{"compound": "CeRuGe", "space_group": "No. 129", "method": "DFT-r2SCAN", "volume [A^3/atom]": 21}
{"compound": "CsCu4Au6", "space_group": "P4/mmm", "method": "DFT-PBE", "volume [A^3/atom]": 20}
{"compound": "InOF", "space_group": "Fddd", "measured": "volume = 12.48 Å³/atom (diffraction)", "method": "DFT-PBEsol", "volume [A^3/atom]": 13}
{"compound": "AcAlF6", "space_group": "No. 148", "method": "r2SCAN+rVV10", "volume [A^3/atom]": 12}
{"compound": "BaBe2S3", "space_group": "No. 63", "method": "r2SCAN+rVV10", "volume [A^3/atom]": 20}
{"compound": "Fe3CdAlB3", "space_group": "No. 63", "method": "DFT-r2SCAN", "volume [A^3/atom]": 10}
{"compound": "Ba2CuNiN2", "space_group": "P21/m", "method": "DFT-r2SCAN", "volume [A^3/atom]": 21}
{"compound": "Pb2BiF7", "space_group": "No. 8", "method": "DFT-PBEsol", "volume [A^3/atom]": 15}
{"compound": "LiYTe2", "space_group": "No. 122", "method": "r2SCAN+rVV10", "volume [A^3/atom]": 37}
{"compound": "V2BN", "space_group": "No. 63", "method": "r2SCAN+rVV10", "volume [A^3/atom]": 9}
{"compound": "CsPd2Sb2", "space_group": "No. 139", "method": "r2SCAN+rVV10", "volume [A^3/atom]": 29}
{"compound": "ThVN3", "space_group": "No. 161", "method": "DFT-r2SCAN", "volume [A^3/atom]": 12}
{"compound": "LaMgSi", "space_group": "No. 139", "method": "DFT-r2SCAN", "volume [A^3/atom]": 25}
{"compound": "BiCuMnO6", "space_group": "No. 149", "method": "DFT-r2SCAN", "volume [A^3/atom]": 11}
{"compound": "Ti5(CN2)HeN5", "space_group": "No. 123", "system": "non-spin-polarized", "method": "DFT-r2SCAN", "volume [A^3/atom]": 10}
{"compound": "TbNiCd", "space_group": "Cmcm", "method": "DFT-r2SCAN", "volume [A^3/atom]": 20}
{"compound": "Nb2MoO6(SeO3)2", "space_group": "No. 5", "method": "HSE06+D3", "volume [A^3/atom]": 14}
{"compound": "ScPtIn", "space_group": "No. 189", "method": "DFT-r2SCAN", "volume [A^3/atom]": 19}
{"compound": "La3Te2I2", "space_group": "No. 166", "method": "vdW-DF3-opt2", "volume [A^3/atom]": 36}
{"compound": "Ba3MgS3Cl2", "space_group": "No. 193", "method": "DFT-r2SCAN", "volume [A^3/atom]": 26}
{"compound": "CsZr2Ga2Te2", "space_group": "No. 139", "method": "r2SCAN+rVV10", "volume [A^3/atom]": 26}
{"compound": "CdP2O6", "space_group": "I-4", "measured": "CdP2O6 (C2/c): volume = 13.41 Å³/atom (296 K, diffraction)", "method": "DFT-r2SCAN", "volume [A^3/atom]": 15}
{"compound": "Ta5B12", "space_group": "No. 166", "system": "non-spin-polarized", "method": "DFT-r2SCAN", "volume [A^3/atom]": 9}
{"compound": "Rh6AuGe3As", "space_group": "No. 187", "method": "DFT-r2SCAN", "volume [A^3/atom]": 15}